{"compound": "Co3P2O8", "space_group": "P-1", "method": "DFT (r2SCAN)", "bulk modulus [GPa]": 92, "observed": "Co3P2O8 (farringtonite-type monoclinic, P21/c): bulk modulus 75 GPa (300 K, high-pressure powder XRD)"}
{"compound": "Au4Ag2Cd3", "space_group": "C2/m", "method": "DFT (PBEsol)", "bulk modulus [GPa]": 117}
{"compound": "C₆H₁₈B₃Cl₆N₃Si₃", "space_group": "R3c", "method": "r2SCAN+D3(BJ)", "bulk modulus [GPa]": 10}
{"compound": "I₂O₂Sr₂Zn", "space_group": "C2/m", "method": "DFT (LDA)", "bulk modulus [GPa]": 46}
{"compound": "Cu₂Rb₂STe", "space_group": "Amm2", "method": "PET-MAD-S 1.6 (machine-learned potential)", "bulk modulus [GPa]": 16}
{"compound": "AlCuNi₃Ti", "space_group": "Amm2", "method": "MACE-MPA-0 (machine-learned potential)", "bulk modulus [GPa]": 159}
{"compound": "FeNi₂Pt", "space_group": "P4/mmm", "method": "EAM (force field)", "bulk modulus [GPa]": 192}
{"compound": "LaCdPS", "space_group": "R-3m", "method": "DFT (PBEsol)", "bulk modulus [GPa]": 66}
{"compound": "Br₆CsKW", "space_group": "F4̄3m", "method": "PET-OMat-S (machine-learned potential)", "bulk modulus [GPa]": 9}
{"compound": "LaTaP2", "space_group": "R-3m", "method": "DFT (PBEsol)", "bulk modulus [GPa]": 128}
{"compound": "Sr2CaAl7", "space_group": "P-4m2", "method": "DFT (r2SCAN)", "bulk modulus [GPa]": 48}
{"compound": "Be₃MgTe₄", "space_group": "P4̄3m", "method": "DFT (r2SCAN)", "bulk modulus [GPa]": 53}
{"compound": "Bi₂Se₄Sr₃Te₂", "space_group": "R3̄m", "method": "rVV10", "bulk modulus [GPa]": 38}
{"compound": "At₂Cd", "space_group": "I4̄2d", "method": "PET-MAD-S 1.6 (machine-learned potential)", "remark": "doubtful: it relaxed to a cell whose proportions differ from the given one's by over 8%", "bulk modulus [GPa]": 13}
{"compound": "Au₅Fe", "space_group": "Cmmm", "method": "EAM (force field)", "remark": "not the ground state", "bulk modulus [GPa]": 178}
{"compound": "FeHfInRh", "space_group": "F4̄3m", "method": "MACE-MPA-0 (machine-learned potential)", "bulk modulus [GPa]": 148}